DFT results

When unstrained GeNi2O4 (spinel, Fd-3m) is measured, the ordered moment is 2.2 μB (for Ni, neutron diffraction). According to AM05, GeNi2O4 (I-42m) (on the lattice of GeCu2O4) has a largest local spin magnetic moment μ_spin of 0.200 μ_B. When unstrained InSbNi2O6 (trigonal corundum-related Ni3TeO6 type, R3) is measured, the ordered moment is 1.89 μB (for Ni, 1.7 K, neutron powder diffraction). According to PW91+U, InSbNi₂O₆ (R3) (+2% biaxial (0001) strain at constant perpendicular cell length) has a largest local spin magnetic moment μ_spin of 1.727 μ_B. Experiment gives LiMnPO4 (olivine, Pnma) an ordered moment of 4.29 μB (for Mn). At the r²SCAN0 level, LiMnPO₄ (P4̄2c) shows a largest local spin magnetic moment μ_spin of 4.582 μ_B. According to PBE+U, Rb₂CdFeF₆ (P4/mmm) has a largest local spin magnetic moment μ_spin of 3.770 μ_B.